First-principles data

r2SCAN gives Sc2SnN [R-3m] a formation energy of -1.39 eV per atom.

r²SCAN+U gives TiSn₂V₃P₆O₂₄ [P1] a formation energy of -2.49 eV per atom.

r2SCAN gives cadmium oxyorthosilicate [P4/nmm] a formation energy of -1.89 eV per atom.

r²SCAN+rVV10 predicts that SnHg₃Te₂Cl₆ [C2/m] has a formation energy of -0.82 eV per atom.

r2SCAN predicts that Ni₆Sc₂Si [C2/m] has a formation energy of -0.52 eV per atom.

r2SCAN gives Pd₁₂MgLa₃ [P4/mmm] a formation energy of -0.72 eV per atom.

r2SCAN predicts that GaPt₉Hf₂ [P4/mmm] has a formation energy of -0.94 eV per atom.

r2SCAN gives Sn₅Fe₃Mn₂Cu₁₀S₂₀ [I222] a formation energy of -0.53 eV per atom.

r2SCAN gives CoFe₃ [P4/mmm] a formation energy of -0.12 eV per atom.

r2SCAN gives Rh₃Ti₂Ca [P4/mmm] a formation energy of -0.74 eV per atom.

r2SCAN gives RhRuZrMg [P4mm] a formation energy of -0.60 eV per atom.

r2SCAN predicts that GaY [Cmcm] has a formation energy of -0.76 eV per atom. In the lab, it shows a formation enthalpy of -140 kJ/mol (powder, high-temperature direct synthesis calorimetry).

r²SCAN+rVV10 predicts that PaAgBa₂S₅ [Cmc2₁] has a formation energy of -1.87 eV per atom.

r2SCAN gives V₄PbBa₃O₁₄ [P-1] a formation energy of -2.84 eV per atom.

r2SCAN gives ordered LiMg₀.₂₅Cd₀.₇₅ [P-4m2] a formation energy of -0.22 eV per atom.

r2SCAN gives In₃WHf₄ [P4/mmm] a formation energy of -0.15 eV per atom.